Simulation summary

## Ge2Sn3S7Se3 [P3m1]
rVV10 results
formation energy: -0.33 eV per atom

## Al6P3AsSb2 [P3m1, No. 156], +0.5% [0001] uniaxial strain
mBEEF results
volume: 23.7 Å³ per atom

## ordered K1.5Rb0.5InSb [Pm, No. 6]
GGA-PBEsol results
volume: 36.5 Å³ per atom

## CdPbGeO4 [Pmc21], +0.8% biaxial strain in the (100) plane
HSEsol+SOC results
remark: doubtful
calculated smallest direct gap: 0.385 eV

## Lu8Si5C [I-4]
MS-PBEl results
remark: doubtful: it includes the strain energy of another functional's geometry
formation energy: -0.54 eV per atom

## Sr3Ti2HfO9 [P-3m1, No. 164]
MACE-MPA-0 (machine-learned potential) results
shear modulus (Hill average): 100.7 GPa
Young's modulus (Hill average): 251.6 GPa
elastic constant C11: 303.2 GPa
elastic constant C12: 102.1 GPa
elastic constant C13: 103.2 GPa
elastic constant C33: 281.7 GPa

## Zn2Hf2SO5 [P1, No. 1]
r²SCAN results
static dielectric constant: 24.9

## NaSnAs [P6_3mc, No. 186]
MN15 results
calculated smallest direct gap: 2.261 eV
expt.: smallest direct gap = 0.76 eV (powder, diffuse reflectance)

## Pb2HgSSe2 [Imm2, No. 44]
PET-MAD-S 1.6 (machine-learned potential) results
volume: 26.7 Å³ per atom

## MoPt2-type VPt2
PET-OMat-S (machine-learned potential) results
volume: 14.7 Å³ per atom
expt.: volume = 14.39 Å³/atom (diffraction)

## RbKLiRhH6 [P3m1, No. 156]
PET-OMAD-S (machine-learned potential) results
lowest optical phonon at the zone centre (negative if imaginary): 63.01 cm⁻¹

## SrPt3Ga4 [P4/mmm, No. 123]
GGA-PBEsol results
elastic constant C33: 149.2 GPa
elastic constant C44: 31.16 GPa
Poisson's ratio (Hill average): 0.401
longitudinal speed of sound in a polycrystal: 3.698 km/s
transverse speed of sound in a polycrystal: 1.502 km/s
elastic Debye temperature: 190.5 K

## AgCuZnSiSe4 [I-4, No. 82]
SOGGA11 results
hole mass (harmonic mean over directions): 0.295 m_e

## Cu2Co2PtNi [P4/mmm], +1% biaxial strain in the (001) plane
GGA-PBEsol results
lowest optical phonon at the zone centre (negative if imaginary): 90.31 cm⁻¹

## Ba2OsBiO6 [R-3, No. 148], under 6 GPa pressure
r2SCAN+rVV10 results
remark: not the ground state
largest spin moment on one atom: 1.596 μB

## CaFe2I6 [C2/m]
r2SCAN+rVV10 results
density: 4.853 g/cm³
mean distance to the nearest neighbour: 2.850 Å
lattice constant a: 17.83 Å
lattice constant b: 4.199 Å
lattice constant c: 8.595 Å
β of the conventional cell: 103.8 °

## Sc4Ga3N7 [R-3m, No. 166]
PET-OMat-S (machine-learned potential) results
formation energy: -1.12 eV per atom

## MoNi2Ru [P4/mmm]
HSE results
elastic constant C13: 202.5 GPa
elastic constant C33: 371.2 GPa
elastic constant C44: 159.8 GPa
Poisson's ratio (Hill average): 0.324
longitudinal speed of sound in a polycrystal: 6.261 km/s
transverse speed of sound in a polycrystal: 3.194 km/s

## ordered Al0.25In0.25Ga0.5As0.75Sb0.25 [Amm2, No. 38]
HSE results
calculated band gap: 0.33 eV

## KAgSe [P4/nmm, No. 129], +5.4% shear deformation between [001] and [110]
r²SCAN results
energy relative to the unstrained cell: 2.946 meV/atom
shear stress: 0.674 GPa

## InBAl3Sb5 [Imm2, No. 44]
PET-OMat-S (machine-learned potential) results
bulk modulus: 51 GPa

## Y2HfZn3 [C2/m, No. 12]
r²SCAN results
calculated band gap: 0.00 eV

## FeGaPb [F-43m, No. 216]
LDA results
remark: not the ground state
lowest optical phonon at the zone centre (negative if imaginary): 140.0 cm⁻¹

## Li3ClI2 [Imm2, No. 44], ε_biax = -1.5% in the (001) plane
r²SCAN results
lowest optical phonon at the zone centre (negative if imaginary): 43.38 cm⁻¹
mean electronic relative permittivity: 2.911
long-wavelength refractive index (mean over directions): 1.706

## YAl2 [P6/mmm, No. 191], ε_biax = +2% in the (0001) plane, all other strains zero
HSE results
remark: doubtful
energy relative to the unstrained cell: 11.17 meV/atom

## AgCoPd2As2 [P-4m2, No. 115], lattice fixed to that of RhCoPd2As2
r²SCAN results
mean distance to the nearest neighbour: 2.444 Å
mean distance from the Ag site to its 12 nearest neighbours: 2.667 Å

## Cd2MgSe2Te [Immm, No. 71], lattice fixed to that of Pb2MgSe2Te
GGA-PBEsol results
density of states within about 0.2 eV of the Fermi level: 0.165 states/eV per atom

## HgAl2Se2 [R-3m]
PET-OMAD-S (machine-learned potential) results
remark: doubtful: it relaxed to a cell whose proportions differ from the given one's by over 8%; without LO-TO splitting
highest zone-center phonon: 441 cm⁻¹

## ordered BaZr0.5Ti0.5N2 [P4mm, No. 99], ε_biax = +1.2% in the (001) plane
HSE results
lattice constant a: 4.095 Å
lattice constant c: 8.176 Å
density: 5.691 g/cm³
mean distance to the nearest neighbour: 2.182 Å
shortest distance from Ba to its first shell of neighbours: 2.783 Å
longest distance from Ba to its first shell of neighbours: 3.487 Å

## Cr2Tl [I4/mmm, No. 139]
HSE results
volume: 14.7 Å³ per atom

## YLu2ScO6 [P1, No. 1]
r²SCAN results
volume: 13.6 Å³ per atom

## TaTiRu6 [P4/mmm, No. 123]
BEEF-vdW results
formation energy: -0.19 eV per atom